Calculated properties

Zn3CaSr in Cmcm, No. 63 by r²SCAN (remark: metallic, and in good metals electrons carry most of the heat) -> electronic thermal conductivity from the Wiedemann–Franz law at 300 K 26 W m⁻¹ K⁻¹, K/μ 2.42, longitudinal sound velocity 3.68 km s⁻¹, v_t 1.90 km s⁻¹, average speed of sound 2.13 km s⁻¹, Debye temperature (Θ_D) 215 K, theoretical minimum κ_L 0.48 W m⁻¹ K⁻¹
Ti3MgC in Pm-3m, No. 221 by r²SCAN (remark: metallic, and in good metals electrons carry most of the heat) -> electronic thermal conductivity from the Wiedemann–Franz law at 300 K 22 W m⁻¹ K⁻¹, K/μ 1.32, longitudinal sound velocity 8.49 km s⁻¹, v_t 5.21 km s⁻¹, average speed of sound 5.75 km s⁻¹, Debye temperature (Θ_D) 690 K, theoretical minimum κ_L 1.7 W m⁻¹ K⁻¹
L21 SnTiCo2 by r²SCAN (remark: metallic, and in good metals electrons carry most of the heat) -> PBEsol Wiedemann-Franz electronic thermal conductivity κ_el at 300 K 20 W m⁻¹ K⁻¹, K/μ 1.88, longitudinal sound velocity 5.89 km s⁻¹, v_t 3.28 km s⁻¹, average speed of sound 3.66 km s⁻¹, Debye temperature (Θ_D) 453 K, theoretical minimum κ_L 1.2 W m⁻¹ K⁻¹
Ir5Sn7 in I4mm by r²SCAN (remark: metallic, and in good metals electrons carry most of the heat) -> electronic thermal conductivity from the Wiedemann–Franz law at 300 K 12 W m⁻¹ K⁻¹, K/μ 2.29, longitudinal sound velocity 4.45 km s⁻¹, v_t 2.34 km s⁻¹, average speed of sound 2.61 km s⁻¹, Debye temperature (Θ_D) 287 K, theoretical minimum κ_L 0.69 W m⁻¹ K⁻¹
RuCaAsF in P4/nmm, No. 129 by r²SCAN (remark: metallic, and in good metals electrons carry most of the heat) -> electronic thermal conductivity from the Wiedemann–Franz law at 300 K 25 W m⁻¹ K⁻¹, K/μ 1.98, longitudinal sound velocity 5.06 km s⁻¹, v_t 2.78 km s⁻¹, average speed of sound 3.10 km s⁻¹, Debye temperature (Θ_D) 362 K, theoretical minimum κ_L 0.91 W m⁻¹ K⁻¹
SnSrP in P4/nmm, No. 129 by r2SCAN+rVV10 (remark: metallic, and in good metals electrons carry most of the heat) -> electronic thermal conductivity at 300 K from the Wiedemann–Franz law (r2SCAN) 16 W m⁻¹ K⁻¹, K/μ 1.81, longitudinal sound velocity 4.21 km s⁻¹, v_t 2.37 km s⁻¹, average speed of sound 2.64 km s⁻¹, Debye temperature (Θ_D) 258 K, theoretical minimum κ_L 0.54 W m⁻¹ K⁻¹; vs observed: Debye temperature 246 K (tetragonal CaGaN type, single crystal, calorimetric, relaxation calorimetry)
Mo6Ti in R-3m, No. 166 by r²SCAN (remark: metallic, and in good metals electrons carry most of the heat) -> electronic thermal conductivity from the Wiedemann–Franz law at 300 K 110 W m⁻¹ K⁻¹, K/μ 2.31, longitudinal sound velocity 6.43 km s⁻¹, v_t 3.37 km s⁻¹, average speed of sound 3.77 km s⁻¹, Debye temperature (Θ_D) 449 K, theoretical minimum κ_L 1.2 W m⁻¹ K⁻¹
CsCl-type AlRh by r²SCAN (remark: metallic, and in good metals electrons carry most of the heat) -> electronic thermal conductivity from the Wiedemann–Franz law at 300 K 170 W m⁻¹ K⁻¹, K/μ 1.84, longitudinal sound velocity 6.75 km s⁻¹, v_t 3.79 km s⁻¹, average speed of sound 4.22 km s⁻¹, Debye temperature (Θ_D) 531 K, theoretical minimum κ_L 1.4 W m⁻¹ K⁻¹